Calculated properties

1. monoclinic Mn<sub>3</sub>Ca<sub>2</sub>O<sub>8</sub> (C2/m, no. 12): HSE (remark: not the ground state) magnetic moment per atom 0.69 μB/atom
2. rhombohedral NbTaLi<sub>2</sub>O<sub>6</sub> (R3, no. 146), neutral Nb-on-Ta antisite defect (NbTa), 40-atom simulation cell, with respect to the elemental phases: MACE-MPA-0+D3(BJ) (machine-learned potential) formation enthalpy 1.26 eV
3. CuPt-ordered AlGaAs<sub>2</sub> (R3m, no. 160), (11-20) facet, film thickness 6.0 Å: GGA-PBEsol ionization potential (IP) 5.21 eV
4. beta-Ga2O3 (C2/m): r²SCAN calculated band gap 2.94 eV [lab value: band gap 4.9 eV (direct)]
5. monoclinic Zn<sub>3</sub>Cd<sub>2</sub>MgO<sub>6</sub> (Cm, no. 8), neutral Cd vacancy (VCd) (site 2 of 2), 36-atom simulation cell, with respect to the elemental phases: r2SCAN+rVV10 formation enthalpy 5.29 eV
6. hexagonal close-packed Y: LDA atomic volume 30.1 Å^3/atom [lab value: volume 33.01 Å³/atom (diffraction)]
7. trigonal WSSe (P-3m1, no. 164): r²SCAN hole eff. mass (directional harmonic avg.) 0.707 mₑ
8. monoclinic BaSe<sub>2</sub> (C2/c, no. 15): GGA-PBE (remark: doubtful) hole eff. mass (directional harmonic avg.) 1.117 mₑ